DFT results

formula	symmetry	theory	average volume per atom [A^3/atom]	experiment
La4PbGeI4	C2/m	vdW-DF-C09	37.5	-
orthorhombic-I HfO2	Pbca	DFT (r2SCAN)	11.0	volume 11.04 Å³/atom (diffraction)
Hf4GeC2P	P-6m2	PET-OMat-S (machine-learned potential)	15.6	-
ordered In0.75Ga0.25P0.75Sb0.25	Amm2	r2SCAN+rVV10+SOC	26.1	-